Formula, Space group, System, Theory, Remark, E_f [eV/atom], experimental value
InGaSSe, -, ultrathin sheet, r2SCAN+D3(BJ), -, -0.65, -
cubic CsSnBr3, -, -, LDA, doubtful: it includes the strain energy of another functional's geometry, -1.47, -
Y2TaNbO8, "P-1, No. 2", "SL with (m, n) = (2, 2)", PBEsol, -, -3.34, -
Sn4S3Se4Te, "P3m1, No. 156", -, rev-vdW-DF2, -, -0.34, -
Cu2ScAlO4, "P-3m1, No. 164", "SL with (m, n) = (1, 1)", LDA, doubtful: it includes the strain energy of another functional's geometry, -2.42, -
TaP2, "I4/mmm, No. 139", -, PBE, -, -0.50, -
MoWGe2Si2, "C2/m, No. 12", "SL with (m, n) = (2, 2)", PET-OMat-S (machine-learned potential), -, -0.18, -
WMoCo3Ni3, "P-6m2, No. 187", "SL with (m, n) = (1, 1)", PBE, -, -0.06, -
PtNiSiGe, Pm, 1 + 1 superlattice, PBE, doubtful: it includes the strain energy of another functional's geometry, -0.40, -
V2SSeTe2, "P3m1, No. 156", -, PBE+D3(BJ), -, -0.56, -
PdNiGeSi, "Pm, No. 6", -, PBEsol, -, -0.51, -
LaYSc2O6, "P-3m1, No. 164", "SL with (m, n) = (1, 1)", LDA, doubtful: it includes the strain energy of another functional's geometry, -3.86, -
WTeO6, "R32, No. 155", "SL with (m, n) = (2, 2)", r2SCAN, doubtful: it includes the strain energy of another functional's geometry, -1.60, -
Ni4SbPAs2, "Pmm2, No. 25", "SL with (m, n) = (1, 1)", PBE, doubtful: it includes the strain energy of another functional's geometry, -0.27, -
TaWN, "P3m1, No. 156", "SL with (m, n) = (3, 3)", PBEsol, -, -0.67, -
Cs2V2I3Br3, "P-3m1, No. 164", "SL with (m, n) = (2, 2)", RPBE, not the ground state; doubtful: it includes the strain energy of another functional's geometry, -1.35, -
Cr2S2Se, -, ultrathin sheet, SevenNet-l3i5 (machine-learned potential), doubtful: it includes the strain energy of another functional's geometry, -0.34, -
GaAlSb2, "Cm, No. 8", -, WC, doubtful: it includes the strain energy of another functional's geometry, -0.14, -
2H delafossite AuAlO2, -, -, TPSS, doubtful: it includes the strain energy of another functional's geometry, -1.94, -
CsTaSe3, "P6_3mc, No. 186", -, rSCAN, doubtful: it includes the strain energy of another functional's geometry, -1.16, -
MoSeTe, -, ultrathin sheet, rev-vdW-DF2, -, -0.37, -
cubic CsPbF3, -, -, PBE, -, -2.53, -
MoTe2, -, ultrathin sheet, rev-vdW-DF2, -, -0.14, -
FeCoB2, "Pbcm, No. 57", "SL with (m, n) = (2, 2)", PET-OMat-S (machine-learned potential), not the ground state, -0.36, -
Ga3P2As, "Cm, No. 8", -, PBEsol, -, -0.36, -
Y3Si2F, "P-4m2, No. 115", -, PET-MAD-S 1.6 (machine-learned potential), -, -1.24, -
PbSnSSe, R3m, -, PBE, -, -0.48, -
BiSbSeTe2, -, ultrathin sheet, LDA, doubtful: it includes the strain energy of another functional's geometry, -0.19, -
cubic perovskite CsCdCl3, -, -, PBEsol, -, -1.53, "CsCdCl3 (6-layer polytype, P63/mmc): formation enthalpy -873 kJ/mol, or -1.81 eV/atom (powder, 298.1 K, solution calorimetry)"
ScGaIn2O6, "P-3m1, No. 164", "SL with (m, n) = (2, 2)", SevenNet-l3i5+D3(BJ) (machine-learned potential), -, -2.17, -
Ta3Nb3As2P4, "Imm2, No. 44", "SL with (m, n) = (1, 1)", r2SCAN, doubtful: it includes the strain energy of another functional's geometry, -0.92, -
HfSn3Se4S4, "R3m, No. 160", "SL with (m, n) = (1, 1)", MACE-MPA-0 (machine-learned potential), -, -0.62, -